Calculated properties

Task: estimate the PBE+D3(BJ) result for a sheet of NbSe2 (P63/mmc) (5 layers).
Answer: cleavage energy 0.69 J/m2

Task: estimate the MACE-MPA-0 (machine-learned potential) result for ScGaO3 (R3c).
Answer: formation energy -2.80 eV/atom

Q: What does PBE give for Sb(Pt)^0 in half-Heusler PtMgSb (F-43m) (vs. pure elements, 24 atoms/cell)?
A: The formation energy is 2.42 eV.

Task: estimate the PET-OMat-S (machine-learned potential) result for Sn(Si)^0 (site 1 of 6) in SnSi11 (P-4m2) (Sn-rich environment, 24 atoms per supercell).
Answer: formation energy 0.63 eV

Q: What does PBE+D3(BJ) give for MoZrS4 (Pmmn)?
A: The density of states within about 0.4 eV of the Fermi level is 0.564 states/eV per atom.

Task: estimate the vdW-DF result for a (11-20) film of GaAlP2 (about 8 Å thick ({110} on the underlying cubic axes), with As for the outermost P).
Answer: ionization potential 5.28 eV

Task: estimate the PET-OMAD-S (machine-learned potential) result for As(C) (next to 3 Nb and 1 Si) in NbSiC2 (P6_3mc) (1 of 16 replaced).
Answer: substitution energy 1.01 eV

Task: estimate the revPBE result for V(Si)^0 (site 2 of 3) in SiSn (P3m1) (supercell of 24 atoms).
Answer: net spin moment of the cell 0.001 μB and largest spin moment on one atom 0.000 μB

Q: What does SevenNet-0 (machine-learned potential) give for AgZn (R-3m)?
A: The volume is 16.6 Å³/atom.
In experiments on AgZn (Pm-3m), the volume is 15.72 Å³/atom (diffraction).

Task: estimate the PBEsol result for the (110) surface of Fe2PtNi (Pmmm) (8.5 Å film).
Answer: magnetic moment 1.68 μB/atom

Task: estimate the rev-vdW-DF2 result for a sheet of 3R-NbS2 (R3m) (1 layer).
Answer: formation energy -1.13 eV/atom

Q: What does PBE give for a (110) slab of InN (indium nitride) (F-43m) (8.8 Å thick film)?
A: The electron affinity is 4.71 eV.
In experiments on InN (P63mc), the electron affinity is 5.8 eV (approximate).

Q: What does r²SCAN+D3(BJ)-ATM+SOC give for Hf(Ti) (next to 4 Li and 8 Ti) in LiAgTi2 (P4mm) (25% Hf doping)?
A: The density of states within about 0.4 eV of the Fermi level is 0.513 states/eV per atom.

Q: What does AM05 give for V(Nb)^0 in NbTaHfN3 (P2_1/m) (supercell of 24 atoms)?
A: The density of states within about 0.4 eV of the Fermi level is 0.276 states/eV per atom.

Task: estimate the PET-OMat-S (machine-learned potential) result for ZnAuLa2 (P4/mmm).
Answer: lowest optical phonon at the zone centre (negative if imaginary) 57.61 cm⁻¹

Q: What does r2SCAN give for W3Ge2Si4(010) surface (C2/m) (9.2 Å thick film)?
A: The work function is 4.43 eV.

Q: What does PBE give for the (11-20) surface of Sn3SiGeC3 (R3m) (3.6 Å film)?
A: The ionization potential is 4.30 eV.

Task: estimate the PBE0@PBE result for HfAlN2F(11-20) surface (P-6m2) (8.3 Å thick film).
Answer: calculated band gap 2.34 eV

Task: estimate the PBEsol result for Ge2SiN4(010) surface (P2_1/m) (6.1 Å thick film).
Answer: electron affinity 4.82 eV

Q: What does RPBE+D3 give for the (11-20) surface of InGaAlP3 (P3m1) (4.0 Å film)?
A: The electron affinity is 3.56 eV.

Q: What does PBE give for a (110)-oriented film of ZrSi2 (zirconium disilicide) (t ≈ 7 Å, outermost Zr atoms replaced with Ta)?
A: The density of states within about 0.2 eV of the Fermi level is 0.574 states/eV per atom.

Task: estimate the HSE06@PBE result for AlGaN2 (Pmn2_1).
Answer: calculated smallest direct gap 4.272 eV

Task: estimate the r²SCAN+SOC result for TiZrN(100) surface (Cmmm) (10.4 Å thick film) (remark: doubtful: it includes the strain energy of another functional's geometry).
Answer: surface energy 2.09 J/m2

Q: What does PBEsol give for PdNi (P-6m2)?
A: The lattice constant a is 2.657 Å, the lattice constant c is 4.170 Å, the density is 10.75 g/cm³, the mean distance to the nearest neighbour is 2.588 Å and the shortest distance between two atoms is 2.588 Å.